GGA-PBEsol predicts that Ti3Mo3Co7 (R3m) (-0.75% biaxial strain in the (11-20) plane) has a c-axis lattice parameter of 24.84 Å, a ρ of 8.866 g/cm³, an average nearest-neighbor distance of 2.423 Å, a minimum distance from Co to its nearest neighbors of 2.329 Å, a longest Co–X distance (X = first-shell neighbor) of 2.843 Å and an ε⊥ (normal to the (11-20) plane) of 0.552 %.
GGA-PBE gives Al3B2P2As3 (R3m) (-2% biaxial strain in the (11-20) plane) a c-axis lattice parameter of 45.64 Å, a ρ of 3.563 g/cm³, an average nearest-neighbor distance of 2.169 Å, a minimum distance from As to its nearest neighbors of 2.065 Å, a longest As–X distance (X = first-shell neighbor) of 2.443 Å and an ε⊥ (normal to the (11-20) plane) of 1.211 %.
LDA predicts that Ti3V2CN4 (R-3m) (-2.4% uniaxial strain along [11-20]) has a c-axis lattice parameter of 36.04 Å, a ρ of 5.963 g/cm³, an average nearest-neighbor distance of 2.047 Å, a minimum distance from C to its nearest neighbors of 2.018 Å, a longest C–X distance (X = first-shell neighbor) of 2.032 Å and an average strain perpendicular to the loading direction of 0.608 %.
When unstrained CuO (monoclinic, C2/c) is measured, the density is 6.45 g/cm³ (293 K). GGA-PBE gives CuO (P42/mmc) (+2% uniaxial strain along [100]) a c-axis lattice parameter of 5.132 Å, a ρ of 5.814 g/cm³, an average nearest-neighbor distance of 1.960 Å, a minimum distance from O to its nearest neighbors of 1.955 Å, a longest O–X distance (X = first-shell neighbor) of 1.974 Å and an average strain perpendicular to the loading direction of -0.486 %.
GGA-PBEsol predicts that ordered Hf0.75Zr0.25O2 (P-4m2) (+1.5% biaxial strain in the (100) plane) has a c-axis lattice parameter of 10.44 Å, a ρ of 9.439 g/cm³, an average nearest-neighbor distance of 2.056 Å, a minimum distance from Zr to its nearest neighbors of 2.055 Å, a longest Zr–X distance (X = first-shell neighbor) of 2.080 Å and an ε⊥ (normal to the (100) plane) of -1.160 %.
GGA-PBE gives PbPt2S2Te (P-4m2) (+0.8% biaxial strain in the (100) plane) a c-axis lattice parameter of 23.17 Å, a ρ of 8.594 g/cm³, an average nearest-neighbor distance of 2.484 Å, a minimum distance from Te to its nearest neighbors of 2.573 Å, a longest Te–X distance (X = first-shell neighbor) of 2.575 Å and an ε⊥ (normal to the (100) plane) of -0.380 %.
GGA-PBEsol gives TaSiC2 (R3m) (remark: doubtful) a c-axis lattice parameter of 16.57 Å.
GGA-PBEsol predicts that ordered Hf0.5Zr0.5N (P4/mmm) (+2% biaxial strain in the (100) plane) has a c-axis lattice parameter of 4.616 Å, a ρ of 10.41 g/cm³, an average nearest-neighbor distance of 2.268 Å, a minimum distance from N to its nearest neighbors of 2.268 Å, a longest N–X distance (X = first-shell neighbor) of 2.308 Å and an ε⊥ (normal to the (100) plane) of -1.304 %.
GGA-PBE predicts that CaPbHfTiO6 (I-4) (-2% biaxial strain in the (110) plane) has a c-axis lattice parameter of 7.981 Å, a ρ of 7.549 g/cm³, an average nearest-neighbor distance of 2.076 Å, a minimum distance from O to its nearest neighbors of 1.923 Å, a longest O–X distance (X = first-shell neighbor) of 2.110 Å and an ε⊥ (normal to the (110) plane) of 1.499 %.
GGA-PBE predicts that BaSrZrNbO6 (P4mm) (+2.4% biaxial strain in the (100) plane) has a c-axis lattice parameter of 8.512 Å, a ρ of 5.660 g/cm³, an average nearest-neighbor distance of 2.244 Å, a minimum distance from Sr to its nearest neighbors of 2.898 Å and an ε⊥ (normal to the (100) plane) of -1.223 %.
When unstrained K2PdC2 (P-3m1) is measured, c = 5.294 Å (4 K, neutron powder diffraction). GGA-PBEsol gives K2PdC2 (P-3m1) (-1.5% biaxial strain in the (10-10) plane) a c-axis lattice parameter of 5.147 Å, a ρ of 3.000 g/cm³, an average nearest-neighbor distance of 2.078 Å, a minimum distance from C to its nearest neighbors of 1.266 Å, a longest C–X distance (X = first-shell neighbor) of 1.266 Å and an ε⊥ (normal to the (10-10) plane) of 1.475 %.
GGA-PBE gives Nb2WMo2 (I4/mmm) (-1.5% uniaxial strain along [100]) a c-axis lattice parameter of 16.26 Å, a ρ of 11.27 g/cm³, an average nearest-neighbor distance of 2.763 Å, a minimum distance from Nb to its nearest neighbors of 2.776 Å, a longest Nb–X distance (X = first-shell neighbor) of 3.354 Å and an average strain perpendicular to the loading direction of 0.402 %.
GGA-PBEsol gives CoNiSi2 (P4/mmm) (-1.2% biaxial strain in the (100) plane) a c-axis lattice parameter of 5.478 Å, a ρ of 6.799 g/cm³, an average nearest-neighbor distance of 2.391 Å, a minimum distance from Co to its nearest neighbors of 2.384 Å, a longest Co–X distance (X = first-shell neighbor) of 2.384 Å and an ε⊥ (normal to the (100) plane) of 2.017 %.
r²SCAN predicts that Al3As2Sb (P3m1) (+0.5% biaxial strain in the (10-10) plane) has a c-axis lattice parameter of 10.19 Å, a ρ of 3.878 g/cm³, an average nearest-neighbor distance of 2.498 Å, a minimum distance from Al to its nearest neighbors of 2.469 Å, a longest Al–X distance (X = first-shell neighbor) of 2.669 Å and an ε⊥ (normal to the (10-10) plane) of -0.309 %.
GGA-PBE gives Ga4N3P (P3m1) (-3% biaxial strain in the (10-10) plane) a c-axis lattice parameter of 10.87 Å, a ρ of 5.514 g/cm³, an average nearest-neighbor distance of 1.984 Å, a minimum distance from P to its nearest neighbors of 2.204 Å, a longest P–X distance (X = first-shell neighbor) of 2.321 Å and an ε⊥ (normal to the (10-10) plane) of 2.122 %.
As measured, unstrained H3Cu2O3Cl (R-3m) has a = 6.827, c = 14.041 Å (diffraction). r²SCAN predicts that H3Cu2O3Cl (R-3m) (+1.6% biaxial strain in the (10-10) plane) has a c-axis lattice parameter of 13.97 Å and an average nearest-neighbor distance of 1.332 Å.